trigonal Be$_{3}$CdS$_{2}$Se$_{2}$ in P3m1, under 8 GPa | MACE-MPA-0 (machine-learned potential) | elastic tensor component C$_{44}$ 16.56 GPa
fcc gold | GGA-PBE | elastic tensor component C$_{44}$ 25.85 GPa | Hill-averaged Poisson ratio 0.438 | longitudinal wave speed c$_{L}$ in a polycrystal 3.005 km s⁻¹ | transverse acoustic velocity v$_{T}$ in polycrystalline form 0.996 km s⁻¹ | Θ$_{D}$ (elastic) 128.8 K; vs measured: C44 42 GPa (cubic, single crystal, 296.5 K), Poisson's ratio 0.42 (fcc, as drawn), longitudinal speed of sound 3.24 km/s (polycrystal, 295 K), transverse speed of sound 1.2 km/s (polycrystal, 295 K), Debye temperature 162 K (fcc)
tetragonal PtPdCo in I4mm | EAM (force field) | elastic tensor component C$_{44}$ 97.34 GPa
body-centered tetragonal tin in I4/mmm | GGA-PBEsol | elastic tensor component C$_{44}$ 21.92 GPa
trigonal SnSi$_{5}$C$_{6}$ in P3m1 | MACE-MPA-0 (machine-learned potential) | elastic tensor component C$_{44}$ 105.7 GPa
cubic tungsten (W) in Im$\bar{3}$m | rev-vdW-DF2 | elastic tensor component C$_{44}$ 147.6 GPa | Hill-averaged Poisson ratio 0.287 | longitudinal wave speed c$_{L}$ in a polycrystal 5.198 km s⁻¹ | transverse acoustic velocity v$_{T}$ in polycrystalline form 2.840 km s⁻¹ | Θ$_{D}$ (elastic) 374.8 K; vs measured: C44 152 GPa (single crystal, 298 K), Poisson's ratio 0.28 (polycrystal, 295 K), longitudinal speed of sound 5.2 km/s (isotropic material), transverse speed of sound 2870 m/s, or 2.87 km/s (bcc), Debye temperature 310 K (bcc, mean value)
Ti in Fm-3m | r²SCAN | elastic tensor component C$_{44}$ 65.45 GPa | Hill-averaged Poisson ratio 0.341 | longitudinal wave speed c$_{L}$ in a polycrystal 6.029 km s⁻¹ | transverse acoustic velocity v$_{T}$ in polycrystalline form 2.959 km s⁻¹ | Θ$_{D}$ (elastic) 382.1 K; vs measured: Ti (P63/mmc): longitudinal speed of sound 5.99 km/s (298 K), transverse speed of sound 3.12 km/s, Debye temperature 425 K (calorimetric, from low-temperature specific heat, critically selected value); Ti (hcp, P63/mmc): Poisson's ratio 0.321
Ca3Cu2FeO6 in P4/mmm | PET-OMat-S (machine-learned potential) | elastic tensor component C$_{44}$ 31.00 GPa | Hill-averaged Poisson ratio 0.279 | longitudinal wave speed c$_{L}$ in a polycrystal 6.455 km s⁻¹ | transverse acoustic velocity v$_{T}$ in polycrystalline form 3.573 km s⁻¹ | Θ$_{D}$ (elastic) 514.0 K